Computed values

formula	space group	system	functional	result	measured
MgAl2O4 spinel	-	-	PET-OMAD-S (machine-learned potential)	direction-averaged lattice contribution to the thermal conductivity at 300 K 30.62 W m⁻¹ K⁻¹; lattice thermal conductivity (κ_xx + κ_yy + κ_zz)/3 at 300 K with one isotope per element 31.01 W m⁻¹ K⁻¹	thermal conductivity = 23 W/(m K) (single crystal, 303 K, digitized by NIST from a figure with several data sets)
double perovskite Ba2MgWO6	-	5 GPa	PET-OMat-S (machine-learned potential)	direction-averaged lattice contribution to the thermal conductivity at 300 K 8.576 W m⁻¹ K⁻¹; lattice thermal conductivity (κ_xx + κ_yy + κ_zz)/3 at 300 K with one isotope per element 8.681 W m⁻¹ K⁻¹	-
2H-SiC	P63mc	+0.8% biaxial strain in the (0001) plane	PET-OMat-S (machine-learned potential)	direction-averaged lattice contribution to the thermal conductivity at 300 K 348.3 W m⁻¹ K⁻¹; basal-plane (⊥ c) lattice thermal conductivity at T = 300 K 364.3 W m⁻¹ K⁻¹; c-axis lattice thermal conductivity at 300 K 316.3 W m⁻¹ K⁻¹; lattice thermal conductivity (κ_xx + κ_yy + κ_zz)/3 at 300 K with one isotope per element 387.9 W m⁻¹ K⁻¹	unstrained SiC (4H, P63mc): thermal conductivity = 4.9 W/(cm K) (298 K, high purity); unstrained SiC (6H, P63mc): thermal conductivity = 4.9 W/(cm K) (in the basal plane, 298 K), thermal conductivity = 273 W/(m K) (single crystal, along c, 300 K, semi-insulating)
calcite-type CdCO3	-	-	PET-MAD-S 1.6 (machine-learned potential)	direction-averaged lattice contribution to the thermal conductivity at 300 K 4.274 W m⁻¹ K⁻¹; basal-plane (⊥ c) lattice thermal conductivity at T = 300 K 4.362 W m⁻¹ K⁻¹; c-axis lattice thermal conductivity at 300 K 4.100 W m⁻¹ K⁻¹; lattice thermal conductivity (κ_xx + κ_yy + κ_zz)/3 at 300 K with one isotope per element 4.326 W m⁻¹ K⁻¹	-